Simulation summary

WMoO6 in Pm, monoclinic by DFT-HSE06 => computed bandgap 2.6 eV
CuMnO2 in P-1, triclinic, +1.5% [001] uniaxial strain by DFT-PBE => computed bandgap 0.8 eV
Fe3SO6 in R3, rhombohedral, under an applied pressure of 10 GPa by HSEsol => computed bandgap 0.0 eV
Na6SbBi in P-6m2, hexagonal, +2% [0001] uniaxial strain by PBE0 => computed bandgap 1.1 eV
SiBr4 in P21/c, monoclinic, (100) biaxial strain, ε = +0.5% by r2SCAN+D4 => computed bandgap 4.7 eV
wurtzite BeO in P63mc, hexagonal by DFT-PBE => computed bandgap 7.4 eV; vs lab value: band gap 10.6 eV
GaAl3N4 in Cm, monoclinic, Cm chemical order, 46% hetero-pairs by DFT-HSE06 => computed bandgap 4.9 eV; vs lab value: Al0.75Ga0.25N (alloy, wurtzite, P63mc): band gap 5.25 eV (film, 300 K, deep-UV photoluminescence)
CoNi3Si4 in R3, rhombohedral, constrained to the PtNi3Si4 lattice by DFT-r2SCAN => computed bandgap 0.0 eV
cubic perovskite CsCaBr3 in Pm-3m, cubic, under an applied pressure of 6 GPa by DFT-r2SCAN (remark: doubtful) => computed bandgap 5.2 eV
demicheleite-(Br) (BiSBr) in Pnma, -3% biaxial strain in the (100) plane by PBE+D3 => computed bandgap 1.7 eV; vs lab value: unstrained BiSBr (Pnma): band gap 1.95 eV (experimental value quoted from Springer Materials)
PdAg3Cu2Sn2 in Pm, monoclinic, (100) biaxial strain, ε = +1% by DFT-PBEsol => computed bandgap 0.0 eV
LaYCr2O6 in R3, rhombohedral, under an applied pressure of 5 GPa by DFT-HSE06 => computed bandgap 4.5 eV
Ni2GeSi in Pmc21, orthorhombic, (001) biaxial strain, ε = -1.2% by DFT-PBE => computed bandgap 0.0 eV
Cd2Au in I4/mcm, tetragonal by DFT-r2SCAN => computed bandgap 0.0 eV
KNaI2 in R-3m, +3% biaxial strain in the (0001) plane by RPBE => computed bandgap 3.6 eV
WMo2S4TeSe, 2D form by PBE0@PBE => computed bandgap 2.9 eV
Mn3Sn in P63/mmc, -0.8% biaxial strain in the (0001) plane by DFT-PBEsol => computed bandgap 0.0 eV
CdZnSeTe in P3m1, trigonal, (10-10) biaxial strain, ε = -1.5% by DFT-HSE06 => computed bandgap 1.6 eV
PbTiO3 in R3m, rhombohedral by DFT-HSE06 => computed bandgap 3.6 eV
VGeSi in I4mm, tetragonal by DFT-r2SCAN => computed bandgap 0.0 eV
NbWS2Se2 in P-6m2, hexagonal, (0001) biaxial strain, ε = -1% by LDA (VWN) => computed bandgap 0.0 eV
In3P2As in Imm2, orthorhombic, +4.5% [100] uniaxial strain by DFT-HSE06 => computed bandgap 0.5 eV
GeSi2N4 in Pm, -3% uniaxial strain along [001] by AM05 => computed bandgap 3.4 eV
Hf3TiO8 in I-42m, on the lattice of Hf3ZrO8 by revPBE => computed bandgap 3.3 eV
CsCuCl3 in C2221, orthorhombic by DFT-PBEsol => computed bandgap 0.4 eV; vs lab value: CsCuCl3 (hexagonal, P6122): optical gap 2.2 eV (film, 298 K, direct, UV-Vis Tauc plot)
PdNi3Si4 in Pm, -0.5% uniaxial strain along [100] by DFT-PBE => computed bandgap 0.0 eV
MoGeC2 in P3m1, trigonal, +1.5% [0001] uniaxial strain by DFT-PBEsol => computed bandgap 0.0 eV
MgZn2O3 in Imm2, orthorhombic by HSE06@PBE => computed bandgap 3.1 eV; vs lab value: MgZn2O3 (alloy, P63mc): band gap 3.99 eV (film, optical transmission)
Al4B4P5As3 in P3m1, trigonal by DFT-PBEsol => computed bandgap 0.0 eV
Mg4ZrSnO8 in P2/m, monoclinic, (001) biaxial strain, ε = +4.5% by GLLB-SC => computed bandgap 5.8 eV
Ag2NiAl in P3m1, trigonal, under an applied pressure of 2.5 GPa by DFT-PBEsol => computed bandgap 0.0 eV
Zr3Ti4N7 in Immm, orthorhombic, biaxially strained by -3% in the (100) plane, cell otherwise fixed by DFT-PBE => computed bandgap 0.0 eV